crystal	symmetry	system	lab value	theory	result
NaLi$_2$F$_3$	P2/m, No. 10	-	-	DFT (PBEsol)	V/N 9.6 Å³ per atom
PbGe$_9$	Imm2, No. 44	-	-	RPBE	heat of formation 0.07 eV/atom
Fe$_2$Co$_3$Pt$_3$	P$\bar{4}$m2, No. 115	biaxially strained by -1.6% in the (001) plane	-	DFT (PBE)	density of states within about 0.2 eV of the Fermi energy 0.824 states/eV per atom; spin polarization near the Fermi level -59.24 %; highest spin moment of any atom 3.032 Bohr magnetons; strain-induced change in total energy 6.873 meV/atom; average in-plane stress (σ$_{xx}$ + σ$_{yy}$)/2 (tensile > 0) -4.910 GPa
K$_2$AuPCl$_6$	Fm$\bar{3}$m, No. 225	-	-	r2SCAN meta-GGA	D$_{calc}$ 3.355 g cm⁻³; average nearest-neighbor distance ⟨d$_{NN}$⟩ 2.667 Å; unit-cell edge length a 10.09 Å; average P-site bond length (6 nearest neighbors) 2.414 Å
MgCu2-type CaAl$_2$	-	+3% biaxial strain parallel to (001), zero out-of-plane strain	-	PET-OMAD-S (machine-learned potential)	strain-induced change in total energy 14.70 meV/atom; average in-plane stress (σ$_{xx}$ + σ$_{yy}$)/2 (tensile > 0) 3.478 GPa
ordered BaZr$_{0.5}$Ti$_{0.5}$O$_3$	P4/mmm, No. 123	-	BaZr0.5Ti0.5O3 (alloy, Pm-3m): band gap 3.3 eV (diffuse reflectance)	PBEsol+D3(BJ)	calculated energy band gap 2.34 eV
Ba2TiSi2O8	P4bm	-0.75% biaxial strain in the (100) plane	-	PET-MAD-S 1.6 (machine-learned potential)	strain-induced change in total energy 0.705 meV/atom; average in-plane stress (σ$_{xx}$ + σ$_{yy}$)/2 (tensile > 0) -1.046 GPa
ReSTe	R3m, No. 160	-	-	optB88-vdW	elastic tensor component C$_{13}$ 33.74 GPa; elastic tensor component C$_{33}$ 61.18 GPa; elastic tensor component C$_{44}$ 16.10 GPa; VRH Poisson's ratio 0.311